First-principles data

crystal & space group & case & functional & remark & result & experimental value \\
\hline
PdTl$_2$Cl$_6$ & #225 & - & SevenNet-l3i5 (machine-learned potential) & - & enthalpy of formation -0.76 eV atom⁻¹ & - \\
InAl5As3P3 & P3m1 & -2% biaxial strain in the (0001) plane & PET-OMAD-S (machine-learned potential) & - & strain energy per atom 8.828 meV atom⁻¹; ⟨σ$_∥$⟩ (tension positive) -3.235 GPa & - \\
Sr$_4$CaS$_5$ & #139 & - & r²SCAN & - & harmonic mean of the directional hole effective masses 0.567 m_e & - \\
Pt2CdGa & P4/mmm & - & PET-OMat-S (machine-learned potential) & - & Voigt–Reuss–Hill shear modulus 34.87 GPa; VRH Young's modulus 96.93 GPa; elastic tensor component C$_{11}$ 197.2 GPa; elastic tensor component C$_{12}$ 99.55 GPa; elastic tensor component C$_{13}$ 136.2 GPa; elastic tensor component C$_{33}$ 185.1 GPa & - \\
YCo2Ag & P4/mmm & - & WC & - & total magnetic moment per atom 0.41 μ_B/atom & - \\
scandium aluminate (ScAlO$_3$) & #11 & - & SCAN & - & theoretical band gap E$_g$ 5.40 eV & - \\
L10 MnPd & - & - & optB88-vdW & not the ground state; without LO-TO splitting & top zone-centre optical mode 202 cm^-1 & - \\
InB2N2P & P3m1 & - & HSE06+D3(BJ) & doubtful: it relaxed to a cell whose proportions differ from the given one's by over 8% & N(E) within ~0.4 eV of E$_F$ 0.062 states/eV per atom; Voigt–Reuss–Hill shear modulus 50.15 GPa; VRH Young's modulus 125.9 GPa; elastic tensor component C$_{11}$ 417.5 GPa; elastic tensor component C$_{12}$ 139.8 GPa; elastic tensor component C$_{13}$ 6.01 GPa & - \\
HgSnAs$_2$ & #122 & - & revTPSS & doubtful: it includes the strain energy of another functional's geometry & enthalpy of formation 0.03 eV atom⁻¹ & - \\
cesium niobate (CsNbO$_3$) & #99 & - & PBEsol & - & static ε$_r$ 30.9 & - \\
MgScTiCSn & #47 & +0.75% uniaxial strain along [010] & HSE06 & without LO-TO splitting & top zone-centre optical mode 590 cm^-1 & - \\
CaZn$_2$P$_2$ & #164 & - & r²SCAN & - & lattice parameter along the a axis 4.013 Å; unit cell dimension c 6.814 Å; density 4.068 g/cc; mean NN distance 2.523 Å; shortest Zn–X distance (X in the first shell) 2.421 Å; d$_{max}$ from Zn to its first coordination shell 2.519 Å & a = 4.038, c = 6.836 Å (trigonal P-3m1 Zintl phase, powder X-ray diffraction refinement) \\
Mg2Cd2TeS3 & Cm & - & r²SCAN+D3(BJ) & - & effective mass of electrons 0.21 m_e & - \\
Sr2TlInBr6 & R3 & - & G0W0+BSE & - & n(589 nm) with excitonic effects 2.030 & - \\
In$_5$P$_2$Bi$_3$ & #119 & - & PBEsol & - & average volume per atom 32.4 Å^3/atom & - \\
TiVC & #166 & - & r²SCAN & - & c-axis resistivity–mean free path product 25.11 10⁻¹⁶ Ω m² & - \\
Al4N3P & Cm & - & r²SCAN & - & effective mass of electrons 0.29 m_e & - \\
Sc$_6$SiGeC$_2$ & #225 & - & SevenNet-0 (machine-learned potential) & - & average volume per atom 17.2 Å^3/atom & - \\
RbScMnCl$_6$ & #149 & - & LDA & - & total magnetic moment per atom 0.56 μ_B/atom & - \\
K$_2$YO$_6$Br & #225 & on the lattice of K2YO6I & r²SCAN+D3(BJ)-ATM & doubtful & static ε$_r$ 25.0 & - \\
Heusler LaAg$_2$In & - & - & PBEsol+SOC & - & theoretical band gap E$_g$ 0.00 eV & - \\
Ag$_2$LaAs$_2$ & #164 & - & PBEsol & - & N(E) within ~0.2 eV of E$_F$ 0.582 states/eV per atom; Voigt–Reuss–Hill shear modulus 21.34 GPa; VRH Young's modulus 58.88 GPa; elastic tensor component C$_{11}$ 124.9 GPa; elastic tensor component C$_{12}$ 55.58 GPa; elastic tensor component C$_{13}$ 64.40 GPa & - \\
BaSrHgAs$_2$ & #36 & on the lattice of BaSrHgP2 & r²SCAN & - & mean NN distance 2.876 Å; mean radius of the first coordination shell around the arsenic site 3.022 Å & - \\
NiPtCu2 & C2/m & - & PBEsol & - & average volume per atom 12.3 Å^3/atom & - \\
WCo & P4/mmm & - & HSE06 & - & theoretical band gap E$_g$ 0.00 eV & - \\
V$_8$SiGe$_3$ & #89 & - & HSE06 & - & average volume per atom 13.6 Å^3/atom & - \\
MgYPdGa & #216 & - & BEEF-vdW & - & average volume per atom 20.1 Å^3/atom & - \\
SnSi$_7$ & #8 & -1.6% biaxial strain in the (001) plane & PET-OMat-S (machine-learned potential) & - & average volume per atom 21.6 Å^3/atom & - \\
CuAu$_7$Ag$_2$ & #5 & - & PBEsol & - & N(E) within ~0.4 eV of E$_F$ 0.266 states/eV per atom; Voigt–Reuss–Hill shear modulus 29.58 GPa; VRH Young's modulus 83.64 GPa; highest zone-center phonon frequency of the computed cell 175.6 cm^-1; ΔE$_{mix}$ vs. Immm Au$_4$Ag and Immm Cu$_4$Ag -6.424 meV atom⁻¹; ν$_H$ 0.414 & - \\
WRu$_2$Zn & #225 & at 5 GPa & HSE06 & - & N(E) within ~0.2 eV of E$_F$ 0.067 states/eV per atom & - \\
Hg$_3$SSe$_2$ & #119 & on the lattice of Cd3SSe2 & PBEsol & - & lowest optical-branch frequency at the BZ center (negative for an imaginary mode) 15.47 cm^-1 & - \\
Ti$_3$In & #123 & - & LDA & - & average volume per atom 17.1 Å^3/atom & - \\